First-principles data

Task: estimate the VASP (PBEsol) result for GaAs:Zn ([Zn] = 10^20.46 cm⁻³, growth temperature 900 °C, anion share 0.72) (remark: in holes, at the solubility limit).
Answer: base-10 logarithm of the doping limit per cm³ 20.85

Q: What does our DFT code (PBEsol) give for Si: the Si(001) surface with 1 As, 2 P and 2 H added, structure 926c9c?
A: The E − E_start is -1.27 eV.

Task: estimate the DFT (PBE) result for KAuGe in P63/mmc.
Answer: net magnetization 0.00 μB per atom

Q: What does r2SCAN meta-GGA give for the (100) facet of Al3AuRu2 in Cmmm, orthorhombic?
A: The adsorption energy of intact H2 (r²SCAN) is -0.96 eV.

Q: What does r2SCAN meta-GGA give for Rh7Ac3Li2 in R-3m, rhombohedral?
A: The volume per atom is 18.6 Å³/atom.

Task: estimate the DFT (PBE) result for the (11-20) facet of hexagonal yttrium disilicide.
Answer: electron work function 3.77 eV
Experiment gives YSi2 (phase not stated) a work function of 3.48 eV (thermionic emission).

Q: What does r2SCAN+rVV10 give for Yb3GeO in Pnma?
A: The density ρ is 10.12 g/cm3, the formation energy with respect to competing phases is -14 meV/atom, the cohesive energy of the solid is 4.50 eV atom⁻¹ and the density of states at the Fermi energy is 0.32 per eV per atom.

Task: estimate the r2SCAN+D4 result for HfZnCu2Te4 in I-42m, tetragonal.
Answer: ΔHf -0.39 eV atom⁻¹

Q: What does r2SCAN meta-GGA give for YNiAl in P-62m?
A: The density ρ is 5.35 g/cm3, the formation energy with respect to competing phases is 8 meV/atom, the cohesive energy of the solid is 4.71 eV atom⁻¹ and the density of states at the Fermi energy is 0.78 per eV per atom.

Q: What does HSE06+D3 give for PBr5 (phosphorus(V) bromide) in Pbcm, orthorhombic?
A: The calculated direct band gap is 3.04 eV, the density ρ is 3.70 g/cm3 and the formation energy with respect to competing phases is -34 meV/atom.
In experiments on it, the density is 3.61 g/cm³.

Task: estimate the r2SCAN+rVV10 result for rhombohedral tetraaluminium tricarbide.
Answer: volume per atom 11.4 Å³/atom
When Al4C3 (R-3m) is measured, the volume is 11.42 Å³/atom (diffraction).

Task: estimate the HSE06+D3 result for tetradymite-type Bi2TeSe2.
Answer: ΔHf -0.33 eV atom⁻¹
Experiment gives it a formation enthalpy of -128 kJ/mol.

Task: estimate the r2SCAN meta-GGA result for ZrPdP in Pnma.
Answer: volume per atom 15.9 Å³/atom

Q: What does r2SCAN meta-GGA give for ZnBaBr4 in Pnna, orthorhombic?
A: The ΔHf is -1.80 eV atom⁻¹.

Task: estimate the r2SCAN+rVV10 result for CrLiS2 in P-3m1, trigonal.
Answer: volume per atom 15.5 Å³/atom
Experimentally, CrLiS2 (P-3m1) has a volume of 15.57 Å³/atom (diffraction).

Task: estimate the DFT (PBE) result for KAg2Si2 in I4/mmm.
Answer: ΔHf 0.07 eV atom⁻¹

Q: What does r2SCAN meta-GGA give for cubic strontium titanium trioxide in Pm-3m, cubic?
A: The density ρ is 5.11 g/cm3, the formation energy with respect to competing phases is -46 meV/atom and the cohesive energy of the solid is 6.45 eV atom⁻¹.
As measured, it has a density of 5.13 g/cm³ (synthetic).

Q: What does VASP (LDA) give for Tl knocked out of InP at −1.6% strain?
A: The threshold energy for atomic displacement is 11.1 eV, the formation energy E_f of the Frenkel pair is 4.79 eV, the energy barrier to the displaced atom's return is 0.412 eV and the pair relaxation volume ΔV_rel is -13.6 Å^3.

Task: estimate the r2SCAN meta-GGA result for the (211) surface of LaIn3 in Pm-3m.
Answer: electron work function 3.58 eV

Q: What does DFT (PBE) give for the (331) facet of L21 InPd2Y?
A: The surface formation energy is 1.12 J/m^2.

Q: What does r2SCAN meta-GGA give for an interstitial H atom in Ni5Sb2 in C2/m, monoclinic?
A: The single-atom hydrogen binding energy in the host is -0.39 eV, the change in cell volume induced by one extra hydrogen atom is 3.1 Å^3 and the net spin moment change of the simulation cell after inserting one hydrogen atom is 0.00 μ_B.

Task: estimate the DFT (PBEsol) result for K2VO6P in Cc, monoclinic.
Answer: volume per atom 16.7 Å³/atom
As measured, K2VO6P (P21/c) has a volume of 16.20 Å³/atom (296 K, diffraction).

Q: What does VASP (PBE) give for a 1.15-µm-thick Al2Ga2As3P layer doped at 1 × 10¹⁵ cm⁻³?
A: The VBR is 44.0 V, the log10 of the tunneling current density at breakdown is -15.4 A/cm², the threshold for impact ionisation by electrons is 2.55 eV and the field for a hole ionization rate of 10⁴ cm⁻¹ is 0.417 MV/cm.

Q: What does r2SCAN meta-GGA give for ZnPdSr in P6_3/mmc, hexagonal?
A: The density ρ is 6.02 g/cm3, the cohesive energy of the solid is 3.03 eV atom⁻¹ and the density of states at the Fermi energy is 0.357 per eV per atom.